First-principles data

- CsSrBr₂Cl (P4/mmm, no. 123): r²SCAN+rVV10 ΔE(VB1–VB2) 0.04 eV
- ZrIn6 (Fm-3m): r2SCAN formation energy per atom -0.17 eV per atom
- C8H12Cl2N2O2 (P-1): HSE06 calculated minimum direct band gap 5.11 eV, bandgap calculated with spin–orbit coupling (SOC) 5.11 eV
- La₃Fe₂In₃ (C2/m, no. 12): r2SCAN elastic modulus c46 -1.8 GPa
- Bi3SbO7 (C2221): r2SCAN volume 14.8 Å3/atom [experiment: Bi3SbO7 (P-1): volume 14.88 Å³/atom (diffraction)]
- RhPt₂Cu (P4/mmm, no. 123): r2SCAN formation energy per atom -0.08 eV per atom
- SrLaAuSi₃ (Fmmm, no. 69): r2SCAN n(Si 3p) per atom summed over filled states 3.1, EF-referenced center of mass of the occupied Si 3p partial DOS -3.38 eV
- low carnegieite (NaAlSiO₄): r2SCAN electron density-of-states effective mass 0.50 m_e, effective density of states in the conduction band at 300 K 8.7e+18 per cm³, ΔE to next CB 0.70 eV, hole eff. mass 6.3 m_e, effective hole mass for density of states calculations 5.8 m_e, valence band effective density of states Nv at 300 K 3.5e+20 per cm³
- Y₃Te₂S₂ (C2/m, no. 12): r²SCAN+rVV10 formation energy per atom -2.03 eV per atom
- Y₄CNSe₂ (P2/m, no. 10): r2SCAN rigidity modulus 74.2 GPa, elastic modulus (E) 182 GPa, Poisson's ratio ν 0.22, D_calc 5.75 g/cm³, bulk modulus of elasticity 110 GPa, universal anisotropy index A^U 0.17
- Li2CdCl4 (Imma): r2SCAN calculated minimum direct band gap 4.39 eV
- AcBeThN₃ (P2₁/m, no. 11): r2SCAN r2SCAN band gap without spin-orbit coupling 0.96 eV